Formula	Symmetry	System	Theory	Remark	Result	observed
HoSe	I4/mmm	+3% uniaxial strain along [100], other dimensions held	DFT (LDA)	-	density of states within about 0.4 eV of the Fermi energy 4.851 states/eV per atom; maximum local spin moment 3.392 μB	-
Ca3Au2AgIn3	P-62m	-	PET-OMAD-S (machine-learned potential)	-	formation energy -0.6 eV per atom	-
NbRu4Mo	C2/m	-	MACE-MPA-0 (machine-learned potential)	-	shear modulus (VRH average) 57.57 GPa; modulus of elasticity (Hill average) 162.6 GPa; Hill-averaged Poisson ratio 0.412; polycrystalline longitudinal sound velocity 5.965 km/s; polycrystalline shear wave velocity 2.302 km/s; Debye temperature from elastic wave velocities 314.4 K	-
Ge6Se5Te	C2/m	+1.5% strain applied along the [100] axis	GW (G₀W₀@r2SCAN)	doubtful: the gap is so narrow that the bands may be crossed or inverted	calculated bandgap 0.1 eV	-
Cs2FeSe2	Ibam	-	HLE16	-	maximum local spin moment 3.378 μB	-
HfZr2NiSi4	Pm	-	MACE-MPA-0 (machine-learned potential)	-	shear modulus (VRH average) 54.22 GPa; modulus of elasticity (Hill average) 142.6 GPa; Hill-averaged Poisson ratio 0.315; polycrystalline longitudinal sound velocity 5.449 km/s; polycrystalline shear wave velocity 2.830 km/s; Debye temperature from elastic wave velocities 371.8 K	-
Mn2FeIr2CoGa2	P-4m2	-	MACE-MPA-0 (machine-learned potential)	-	bulk modulus 187 GPa	-
Tl2GeI4	I4/mmm	-	DFT (r2SCAN)	-	volume per atom 42 Å^3/atom	-
CoSnO3	R-3	-3% strain applied along the [0001] axis	DFT-PBEsol	-	magnetization M 0.6 μ_B/atom	-
NaFeO3	R-3	-	SOGGA	-	magnetization M 0.0 μ_B/atom	-
Al6N2P3Sb	Pm	-	SCAN	doubtful: it includes the strain energy of another functional's geometry	formation energy -0.7 eV per atom	-
wurtzite-stannite Cu2CdGeS4	Pmn21	+1.6% uniaxial strain along [001]	HLE17	-	m_e* 0.23 mₑ	-
ZrNi2Si2	I4/mmm	+1% biaxial strain in the (100) plane	MACE-MPA-0 (machine-learned potential)	-	energy difference ΔE with respect to the unstrained lattice 2.320 meV atom⁻¹; mean in-plane stress σ_∥ (positive = tensile) 2.643 GPa	-
VFe2C	Pna21	-2.25% uniaxial strain along [100], other dimensions held	DFT-PBEsol	-	magnetization M 0.2 μ_B/atom	-
Sc3Pd2GaSn3	P-6	-	MACE-MPA-0 (machine-learned potential)	-	elastic stiffness constant C44 44.46 GPa; Hill-averaged Poisson ratio 0.321; polycrystalline longitudinal sound velocity 4.404 km/s; polycrystalline shear wave velocity 2.262 km/s; Debye temperature from elastic wave velocities 276.3 K	-
Sr2CuF6	Cmce	-0.5% strain applied along the [100] axis	PET-OMat-S (machine-learned potential)	-	volume per atom 15 Å^3/atom	unstrained Sr2CuF6 (Cmce): volume = 14.88 Å³/atom (diffraction)